DFT results

DFT (LDA) predicts that the (10-10) face of C6Si5Sn (P31m, #157) (film 4.8 angstroms in thickness) has an ionization potential of 5.37 eV.

PET-OMat-S (machine-learned potential) gives a neutral I vacancy in SbTe2I (Pmma) (32-atom cell, from the pure elements) a formation energy E_f of 1.14 eV.

HSE06@PBE predicts that neutral P on the In site in ordered In0.5Al0.5P0.5As0.5 (R3m, #160) (simulation box of 28 atoms) has a calculated maximum gap around the Fermi energy of 0.783 eV and a calculated energy separation between the highest filled and lowest empty states of 0.783 eV.

PBE+D3(BJ) predicts that a freestanding sheet of copper monoiodide (P3m1, #156) (thickness 1 layer) has an orientationally averaged effective hole mass (harmonic average) of 0.540 m_e.

Measurements on bulk CaSnO3 (Pnma) find a band gap of 4.6 eV (powder, diffuse reflectance). DFT (PBE) gives the (001) face of calcium metastannate (Pnma, #62) (film 5.6 angstroms in thickness) a calculated band gap of 1.84 eV.

DFT (PBE) gives ordered Ga0.4Al0.6As0.8Sb0.2 (R3m, #160) a formation enthalpy of -0.36 eV per atom.

vdW-DF-C09 gives a neutral missing N atom (next to 3 Al and 1 Sc) in ordered Sc0.25In0.25Al0.5N (P3m1, #156) (pure-element reservoirs, 32-atom supercell) (remark: doubtful: it includes the strain energy of another functional's geometry) a formation energy E_f of 5.10 eV.

DFT (PBEsol) gives the (110) face of ordered Ta0.5Nb0.5P (Pmm2, #25) (film 5.9 angstroms in thickness) (remark: doubtful) a N(E) within ~0.2 eV of E_F of 0.471 states/eV per atom.

DFT (LDA) predicts that neutral Se on the S site in SSe3SnTi (P3m1, #156) (simulation box of 24 atoms) has a calculated energy separation between the highest filled and lowest empty states of 0.000 eV.

PET-MAD-S 1.6 (machine-learned potential) gives the (110) face of zincblende cadmium monosulfide (film 18.6 angstroms in thickness) a specific surface energy of 0.46 J/m².

PBE+D3 gives AuSn4 (Ccce, #68) a N(E) within ~0.2 eV of E_F of 0.402 states/eV per atom.

PET-OMAD-S (machine-learned potential) gives the (110) face of ordered PbS0.5Se0.5 (P4mm, #99) (film 18.4 angstroms in thickness) a specific surface energy of 0.21 J/m².